Calculated properties

Compound	Symmetry	experimental value	Theory	Shear modulus [GPa]	Modulus of elasticity in tension [GPa]	Negative ratio of transverse to axial strain	Density [g/cm³]	Inverse volume compressibility [GPa]	Universal anisotropy factor AU
SrSbTeO6	P-31c, trigonal	-	r2SCAN	38.7	102	0.32	5.30	81.2	0.97
BaPd4Ga4	I4/m	-	r2SCAN	24.0	66.5	0.38	7.94	94.9	1.2
MgInMoO4	Imma	-	r2SCAN+U	58.4	155	0.33	5.69	150	0.16
orthorhombic perovskite lanthanum chromium oxide	-	density = 6.7 g/cm³, bulk modulus = 188 GPa (high-pressure neutron powder diffraction at room temperature)	r2SCAN+U	98.8	252	0.27	6.73	184	0.08
La2TiRh3P4	P-4m2, tetragonal	-	r2SCAN	64.1	167	0.30	7.19	141	0.14
YFe2Ni	R-3m, rhombohedral	-	r2SCAN	46.1	122	0.32	7.00	110	0.43
Li2IrSi3	P63/mmc	-	r2SCAN	77.4	192	0.24	5.70	121	0.21
LaPdCuGe2	I-4m2, tetragonal	-	r2SCAN	49.4	129	0.30	8.00	108	0.17